Formula & Symmetry & System & measured & Functional & Theoretical band gap [eV] \\
\hline
monoclinic cupric fluoride & - & - & - & DFT (r2SCAN) & 1.36 \\
orthorhombic CsGdZnTe$_3$ & Cmcm & geometry from r2SCAN plus rVV10 nonlocal correlation & optical gap = 2.13 eV (at an unstated temperature, by optical absorption, on a single crystal) & HISS & 2.36 \\
monoclinic europium(III) tungstate & C2/c & - & - & hybrid DFT (HSE06) & 3.26 \\
rock-salt ytterbium arsenide & - & - & band gap = 0 eV (a metal, no gap) & DFT-PBEsol & 0.00 \\
monoclinic rubidium carbonate & P2$_1$/c & - & - & PBE0 & 5.73 \\
monoclinic KLuW & - & - & - & HSE06, corrected for spin-orbit coupling & 5.12 \\
tetragonal bismuth oxyselenide & I4/mmm & - & - & vdW-DF-cx & 0.46 \\
monoclinic dibismuth trimolybdenum dodecaoxide & P2$_1$/c & - & band gap = 2.88 eV & B3LYP & 4.42 \\